r2SCAN meta-GGA run on intermetallic Ti2AlCu (P4/mmm, No. 123) (remark: doubtful: a missing or small moment may come from starting with too little spin, or none) finished: formation energy from the elements = -0.25 eV/atom
GGA-PBEsol run on VWGe4 (C2/m) finished: formation energy from the elements = -0.14 eV/atom
HLE17 run on ordered Sc0.25In0.25Al0.5N (C2/m, No. 12) finished: average electron effective mass = 0.70 m_0
HSE06 hybrid DFT run on MnO (Cmc21), -2% biaxial strain in the (001) plane finished: longest Mn–neighbour distance in the first coordination sphere = 2.039 Å, (001) out-of-plane strain = 2.145 %
HSE06 hybrid DFT run on intermetallic MoRu4Co (R3, No. 146), biaxially strained by +1.6% in the (0001) plane, cell otherwise fixed finished: N(E) within ~0.2 eV of EF = 0.912 states/eV per atom, energy difference ΔE with respect to the unstrained lattice = 15.42 meV per atom, average of the two in-plane principal stresses (tension taken as positive) = 11.27 GPa
r2SCAN meta-GGA run on S12 Sc6 Te1 (R-3, No. 148) (remark: doubtful: the gap is so narrow that the bands may be crossed or inverted) finished: theoretical energy band gap = 0.12 eV
GGA-PBEsol run on ReB2-type ruthenium diboride (P6_3/mmc, No. 194), +2% [0001] uniaxial strain (remark: without LO-TO splitting) finished: highest Γ-point phonon frequency = 684 cm-1
HSE06 hybrid DFT run on intermetallic HfRhPt (P6_3/mmc, No. 194) finished: N(E) within ~0.2 eV of EF = 0.440 states/eV per atom
GGA-PBEsol run on ordered HgSe0.25S0.75 (Amm2, No. 38) finished: V/N = 27.6 A^3/atom
GFN1-xTB (tight binding) run on rhombohedral graphite (C) (R-3m), +1.12% shear strain between [1-100] and [11-20] finished: minimum optical phonon frequency ω_min at the Γ point (imaginary modes negative) = 764.0 cm-1
r2SCAN meta-GGA run on SiO2 (silicon(IV) oxide) (P2_1, No. 4), under 4 GPa (remark: without LO-TO splitting) finished: highest Γ-point phonon frequency = 1277 cm-1; vs experiment: SiO2 (rutile (stishovite), P42/mnm) at ambient pressure: highest zone-centre phonon 967 cm⁻¹ (Raman scattering)
GGA-PBEsol run on ordered In0.125Ga0.375Al0.5As (R3m, No. 160), using the InGa3Al4P8 cell parameters (remark: without LO-TO splitting) finished: highest Γ-point phonon frequency = 426 cm-1
r2SCAN meta-GGA run on Ti2AuB2 (Cmmm) finished: theoretical density = 8.882 g/cm^3, mean nearest-neighbor separation = 2.118 Å, lattice constant a = 3.054 Å, b = 11.38 Å, cell length c = 3.383 Å, ⟨dNN⟩ (Au site, 2-fold coordination) = 2.402 Å
r2SCAN meta-GGA run on ordered Ta0.5Nb0.5Ru2Ir (I4/mmm, No. 139), using the TaNbRu4Ni2 cell parameters (remark: without LO-TO splitting) finished: highest Γ-point phonon frequency = 280 cm-1
GGA-PBEsol run on lithium yttrium sulfide (LiYS2) (P-3m1, No. 164) finished: bulk modulus = 48 GPa
r2SCAN meta-GGA run on tantalum niobium boride (Ta2NbB4) (Immm, No. 71), using the Ta2VB4 cell parameters finished: bulk resistivity at room temperature = 7.3 uOhm cm
r2SCAN meta-GGA run on B2 N1 P1 (Pmn2_1, No. 31), -1.5% [010] uniaxial strain finished: theoretical energy band gap = 0.82 eV
HSE06 hybrid DFT run on barium nickel phosphide (BaNi2P2) (I4/mmm, No. 139), ε_biax = +1.2% in the (001) plane finished: N(E) within ~0.2 eV of EF = 0.450 states/eV per atom, energy difference ΔE with respect to the unstrained lattice = 2.987 meV per atom, average of the two in-plane principal stresses (tension taken as positive) = 2.272 GPa
r2SCAN+D3(BJ)-ATM+SOC run on intermetallic BaMgIn3 (I-4m2, No. 119), ε_biax = +0.5% in the (001) plane finished: theoretical energy band gap = 0.00 eV
GGA-PBEsol run on Li3NbO4 (trilithium niobate) (I4/mmm, No. 139), under 3 GPa finished: V/N = 8.6 A^3/atom; vs experiment: Li3NbO4 (C2/m) at ambient pressure: volume 9.48 Å³/atom (300 K, diffraction)
GGA-PBEsol run on potassium indium oxide (KInO2) (Pna2_1, No. 33) finished: average electron effective mass = 0.35 m_0
HSE06 hybrid DFT run on Ti4PSb3 (Cmmm) finished: theoretical energy band gap = 0.00 eV
SevenNet-0 (machine-learned potential) run on titanium manganese oxide (TiMn2O6) (P-31m, No. 162) (remark: not the ground state) finished: bulk modulus = 234 GPa
HSE06 hybrid DFT run on NbAlCo4 (F-43m) finished: N(E) within ~0.2 eV of EF = 0.134 states/eV per atom, spin polarisation near the Fermi level = -26.77 %, maximum local spin moment = 1.973 Bohr magnetons
GGA-PBEsol run on intermetallic Pt3Ni2Au (P4/mmm, No. 123), under 2.5 GPa (remark: without LO-TO splitting) finished: highest Γ-point phonon frequency = 254 cm-1
sX-LDA run on Bi3 S1 Se2 Te3 Tl3 (Cm, No. 8) finished: average electron effective mass = 0.11 m_0
HSE06 hybrid DFT run on CdCN2 (cadmium carbodiimide) (R-3m, No. 166), ε_biax = -0.5% in the (0001) plane finished: theoretical smallest direct gap = 3.726 eV
r2SCAN meta-GGA run on Co5AlIn2 (I4/mmm) finished: theoretical density = 8.630 g/cm^3, mean nearest-neighbor separation = 2.583 Å, lattice constant a = 5.935 Å, cell length c = 6.023 Å, mean nearest-neighbour (NN) distance of aluminum for a coordination number of 8 = 2.583 Å, mean nearest-neighbour (NN) distance of indium for a coordination number of 8 = 2.583 Å
GGA-PBEsol run on intermetallic Ru2IrNi2Al5 (P4mm, No. 99) (remark: without LO-TO splitting) finished: highest Γ-point phonon frequency = 414 cm-1
r2SCAN meta-GGA run on potassium beryllium arsenide (K4BeAs2) (R-3m, No. 166) finished: theoretical energy band gap = 1.32 eV
GGA-PBEsol run on Hf1 In1 S1 Se1 (R3m, No. 160) finished: theoretical density = 7.354 g/cm^3, mean nearest-neighbor separation = 2.736 Å, lattice constant a = 3.558 Å, cell length c = 24.98 Å, ⟨dNN⟩ (Hf site, 6-fold coordination) = 2.596 Å
N12 run on ordered MgP0.5As1.5 (Cmc2_1, No. 36) (remark: doubtful) finished: orientationally averaged electronic relative permittivity εr,∞ = 11.74, n_avg (long-wavelength limit, mean over directions) = 3.427